Calculated properties

| compound | symmetry | system | theory | remark | result | measured |
|---|---|---|---|---|---|---|
| CuSnO₂ | P4mm, #99 | - | PBE+D3(BJ) | - | average nearest-neighbor distance ⟨d_NN⟩ 2.028 Å; cell length a 3.836 Å; ⟨d_NN⟩ (Cu site, 4-fold coordination) 1.950 Å | - |
| HgCdTe₂ | P4/mmm, #123 | under uniaxial strain of +0.75% in the [001] direction | LDA | - | V/N 26.5 A^3/atom | - |
| PtTaSi | F-43m, #216 | - | LDA (VWN) | - | density of states within about 0.2 eV of the Fermi energy 1.182 states/eV per atom; mean Fermi speed 2.615 10⁵ m/s | - |
| SiGe | I-4m2, #119 | - | PBEsol | - | cell length a 4.943 Å; cell parameter along the c axis 2.733 Å; calculated density 5.008 g cm⁻³; average nearest-neighbor distance ⟨d_NN⟩ 2.564 Å; closest interatomic contact involving silicon 2.564 Å | - |
| ZrZnH₆ | R-3m, #166 | pressurized to 10 GPa | revPBE | doubtful | density of states within about 0.2 eV of the Fermi energy 0.045 states/eV per atom | - |
| β-InSe | - | +1.6% biaxial strain in (0001), no Poisson relaxation | MACE-MPA-0+D3(BJ) (machine-learned potential) | - | energy difference ΔE with respect to the unstrained lattice 4.298 meV atom⁻¹; mean in-plane stress (negative in compression) 1.357 GPa | - |
| TaHfSe₄ | - | ultrathin sheet, +3% in-plane biaxial strain | r2SCAN | - | density of states within about 0.2 eV of the Fermi energy 0.451 states/eV per atom; energy difference ΔE with respect to the unstrained lattice 19.91 meV atom⁻¹; mean in-plane stress (σ_xx + σ_yy)/2 (negative in compression) 2.568 N/m | - |
| Fe₂Th | Fd-3m, #227 | - | LDA (VWN) | - | density of states within about 0.2 eV of the Fermi energy 1.317 states/eV per atom; spin polarization near the Fermi level -59.92 %; largest on-site spin moment 1.828 μB | - |
| GaAl3N4 | P-43m | - | PBEsol+D3(BJ) | - | ν_H 0.272; Vickers hardness predicted by an empirical model 16.92 GPa; polycrystalline longitudinal sound velocity 9.444 km s⁻¹; shear sound speed (polycrystalline) 5.287 km s⁻¹; elastic Debye temperature θ_D 795.1 K | - |
| Hf₃Si₃N₈ | R3, #146 | - | PBEsol | - | lowest zone-center optical phonon frequency (negative if imaginary) 83.39 cm^-1; mean clamped-ion dielectric constant 6.667; static refractive index n(0) averaged over directions 2.582; optical anisotropy Δn (n_e − n_o) -0.066 | - |
| CoFe₃B₄ | Imm2, #44 | under uniaxial strain of +0.5% in the [100] direction | MACE-MPA-0 (machine-learned potential) | - | energy difference ΔE with respect to the unstrained lattice 0.143 meV atom⁻¹; longitudinal stress in uniaxial tension (+) or compression (−) 1.213 GPa | - |
| AlGaInN₃ | Cmc2₁, #36 | +1% (010) biaxial strain | PBEsol | - | effective mass of electrons 0.16 m₀ | - |
| BiCo₂LiO₄ | P4/nmm, #129 | - | r2SCAN | - | total magnetic moment per atom 0.00 μB per atom | - |
| α-MnSO₄ | - | - | PBE | - | longest S bond length in the first coordination shell 1.512 Å | - |
| Co2NiAl4 | Cm | - | r2SCAN | - | total magnetic moment per atom 0.21 μB per atom | - |
| InSc₂YN₄ | I4/mmm, #139 | +2.25% [110]/[001] shear strain | r²SCAN+rVV10 | - | effective mass of electrons 0.35 m₀ | - |
| FeCuSeTe | R3m, #160 | - | PET-OMat-S (machine-learned potential) | - | G_H 24.59 GPa; Hill-averaged Young's modulus 65.53 GPa; c11 92.38 GPa; c12 35.32 GPa; c13 59.22 GPa; c33 110.6 GPa | - |
| Pb2CGe | R3m | - | PET-MAD-S 1.6 (machine-learned potential) | without LO-TO splitting | ω_max(Γ) 450 cm^-1 | - |
| BiSbSeTe₂ | - | ultrathin sheet, +2% in-plane biaxial strain | HSEsol | - | calculated lowest direct band-gap energy E_dir 1.355 eV | - |
| MoTaS₂Se₂ | - | ultrathin sheet | r2SCAN | doubtful | electron work function 5.86 eV | - |
| Al5As2Sb3 | I-4m2 | +1.5% biaxial strain in the (001) plane | PBEsol | without LO-TO splitting | ω_max(Γ) 344 cm^-1 | - |
| PtSnSe₂S₂ | - | ultrathin sheet, +4.5% in-plane biaxial strain | PBEsol | - | lowest zone-center optical phonon frequency (negative if imaginary) 84.71 cm^-1 | - |
| PtZrS₂Te₂ | - | ultrathin sheet | r2SCAN | doubtful | electron work function 4.47 eV | - |
| Zn₄MgO₅ | R3m, #160 | - | LDA | doubtful: it includes the strain energy of another functional's geometry | ΔE_f -1.83 eV/atom | - |
| Mo₇Ta | C2/m, #12 | pressurized to 8 GPa | r2SCAN | - | longest Ta bond length in the first coordination shell 2.738 Å; volume change -2.797 % | - |
| Zn2SnSiO6 | R3 | - | PBE0@PBE | - | calculated bandgap energy 4.93 eV | - |
| Eu3GaAl2Si3 | P63/mmc | - | PBE+U | - | largest on-site spin moment 6.730 μB | - |
| Cu₂SSe | P3m1, #156 | - | rev-vdW-DF2 | - | V/N 18.4 A^3/atom | - |
| AlB₂ | P6/mmm, #191 | - | PBEsol | without LO-TO splitting | ω_max(Γ) 988 cm^-1 | highest zone-centre phonon = 980 cm⁻¹ (hexagonal AlB2-type, Raman scattering) |
| 15R-ZnS | - | - | PET-OMat-S+D3(BJ) (machine-learned potential) | - | energy difference ΔE with respect to the wurtzite phase -1.59 meV atom⁻¹ | - |
| Al₃InP₄ | Pm, #6 | pressurized to 1.5 GPa | GLLB-SC | - | hole effective mass (harmonic mean over directions) 0.438 m₀ | - |
| auricupride (Cu₃Au) | - | same cell size and shape as PdCu₃ | EAM (force field) | - | lowest zone-center optical phonon frequency (negative if imaginary) 127.0 cm^-1 | - |